ordered W0.375Mo0.625 (space group P4/mmm) was studied in r2SCAN-L, where its atomic volume equals 15.9 Å³/atom.
Within r2SCAN, intermetallic Ca2ReNi2 (space group C2/m) is found to have an atomic volume of 18.9 Å³/atom.
Within PET-OMAD-S (machine-learned potential), Ga2NAs (space group R3m) (at 12 GPa) is found to have an atomic volume of 15.0 Å³/atom.
Within PBEsol, TiSn3O8 (space group Immm) is found to have an atomic volume of 11.7 Å³/atom.
C2BiO3 (space group C2/m) was studied in MACE-MPA-0+D3(BJ) (machine-learned potential), where its atomic volume equals 14.5 Å³/atom.
Within PBEsol, BeCd3S2Se2 (space group R3m) (-0.5% biaxial strain in the (10-10) plane) is found to have an atomic volume of 23.4 Å³/atom.
Within HSE06, ordered Sn0.25Ge0.5Si0.25O2 (space group C2/m) is found to have an atomic volume of 9.5 Å³/atom.
Within HSE12s, VW2NbC4 (vanadium tungsten niobium carbide) (space group Cmmm) is found to have an atomic volume of 10.0 Å³/atom.
Mg6IrAg2 (space group P-3m1) was studied in AM05, where its atomic volume equals 18.1 Å³/atom.
Within MACE-MPA-0 (machine-learned potential), TaNb2Mn (space group Immm) is found to have an atomic volume of 16.3 Å³/atom.
GaAl2BN4 (space group I-4) was studied in TM, where its atomic volume equals 9.4 Å³/atom.
Ba3SrMg4 (space group Im-3m) was studied in r2SCAN, where its atomic volume equals 40.7 Å³/atom.
Within HSE06, germanium disulphide (GeS2) (space group I4/mcm) is found to have an atomic volume of 19.2 Å³/atom. In experiments on GeS2 (I-42d), the volume is 22.88 Å³/atom (diffraction).
Within LDA, intermetallic MgScPtAg (space group F-43m) is found to have an atomic volume of 16.7 Å³/atom.
CaHgSe2 (calcium mercury selenide) (space group R-3m) was studied in r2SCAN, where its atomic volume equals 25.3 Å³/atom.
Within PET-MAD-S 1.6 (machine-learned potential), Ti4Pd (space group I4/mmm) is found to have an atomic volume of 16.6 Å³/atom.